First-principles data

With PBEsol, we obtain for RbMgSbI6 (P312) (at 8 GPa) a volume per atom of 32.9 Å3/atom.
Calculations on Pb3SnS4 (Amm2) with optB86b-vdW yield a volume per atom of 25.2 Å3/atom.
With PBEsol, we obtain for In3SbP2As2 (Amm2) a volume per atom of 27.9 Å3/atom.
Calculations on MgCu2Cd (Fm-3m) with LDA yield a volume per atom of 14.4 Å3/atom.
With HSE06, we obtain for IrIn6 (P4/mmm) (-1.5% biaxial strain in the (110) plane) a volume per atom of 23.7 Å3/atom.
Calculations on Zn5S3TeSe (P1) with r2SCAN yield a volume per atom of 21.8 Å3/atom.
Calculations on Cu4S3O (I-42m) (at 5 GPa) with HSE06 yield a volume per atom of 15.2 Å3/atom.
With PBEsol, we obtain for Ba2SrO3 (Immm) (+3% uniaxial strain along [010]) a volume per atom of 19.7 Å3/atom.
With AM05, we obtain for PdAl2Se4 (I-42m) a volume per atom of 23.4 Å3/atom.
Calculations on Pt5S3Se5Te2 (P3m1) with optB88-vdW yield a volume per atom of 22.2 Å3/atom.
With HISS, we obtain for Al6P2As3Sb (P-4m2) a volume per atom of 22.8 Å3/atom.
With LDA, we obtain for YLuSi2O7 (C2) a volume per atom of 12.4 Å3/atom.
Calculations on In3Ga3SbAs5 (Pmm2) with PET-OMAD-S (machine-learned potential) yield a volume per atom of 26.4 Å3/atom.
Calculations on YHfAu4 (P4/mmm) with PBEsol yield a volume per atom of 19.0 Å3/atom.
With PET-OMat-S (machine-learned potential), we obtain for GeSiC2 (R3m) (at 15 GPa) a volume per atom of 10.9 Å3/atom.
With r²SCAN+D3(BJ)+SOC, we obtain for wurtz-stannite Ag2CdSiS4 (-1.2% biaxial strain in the (010) plane) a volume per atom of 21.6 Å3/atom.
With PBEsol, we obtain for Ca2RhNiZn (Imm2) (at 9 GPa) a volume per atom of 17.2 Å3/atom.
With PET-OMAD-S (machine-learned potential), we obtain for Li3ScPd4 (Im-3m) a volume per atom of 14.0 Å3/atom.
Calculations on ScSbSe (P4/nmm) with r²SCAN+SOC yield a volume per atom of 24.4 Å3/atom.
Measurements on Zn2V2O7 (C2/m) find a volume of 12.71 Å³/atom (diffraction). Calculations on alpha-Zn2V2O7 with HSE06 yield a volume per atom of 13.5 Å3/atom.
With HSE06, we obtain for MnPt3Ga2 (P-3m1) (remark: not the ground state) a volume per atom of 15.1 Å3/atom.
With BEEF-vdW, we obtain for RbPbH2 (C2) a volume per atom of 32.8 Å3/atom.
With PBEsol, we obtain for ZrRuTe (F-43m) a volume per atom of 20.4 Å3/atom.
With PBEsol, we obtain for ordered Ge0.25Si0.75O2 (Pmmm) a volume per atom of 8.3 Å3/atom.